PBE+D3 gives A15 Cr$_3$Si a bulk modulus of 264 GPa.
rVV10 predicts that orthorhombic Ba$_2$BiInS$_5$ (Cmc2$_1$, orthorhombic) has a volume of 28.0 Å³ per atom. In the lab, it shows a volume of 27.36 Å³/atom (293 K, diffraction).
r²SCAN predicts that γ-WO$_3$ has a calculated least direct gap of 1.97 eV. Experiment gives it a smallest direct gap of 3.5 eV (direct optical gap, photoelectrochemical).
vdW-DF-cx predicts that orthorhombic Na$_3$VB$_6$O$_{13}$ (P2$_1$2$_1$2$_1$, orthorhombic) has an energy of formation of -2.44 eV per atom.
r²SCAN+D3 gives BaMn2Sb2 (I4/mmm) (remark: D3 may have made this false) a longitudinal speed of sound of 3.50 km/s, a transverse speed of sound of 1.96 km/s and a Debye temperature of 214 K. Measurements on BaMn2Sb2 (I4/mmm) find a Debye temperature of 202 K (tetragonal ThCr2Si2-type, calorimetric, heat capacity).
LAK predicts that orthorhombic BiMn$_2$O$_5$ (Pbam, orthorhombic) (remark: in its own antiferromagnetic order) has a net moment of 0.00 μB per atom.
r²SCAN gives alpha-SbO$_2$ a lattice constant a of 5.465 Å, a lattice constant b of 4.844 Å and a lattice constant c of 11.861 Å. When it is measured, a = 5.456, b = 4.814, c = 11.787 Å (diffraction, on the paper's own axes).
HSE06+D3 gives paramelaconite (Cu$_4$O$_3$) a calculated least direct gap of 2.55 eV. As measured, Cu4O3 (paramelaconite, I41/amd) has a smallest direct gap of 1.37 eV (film, 300 K, UV-Vis-NIR transmission and reflectance).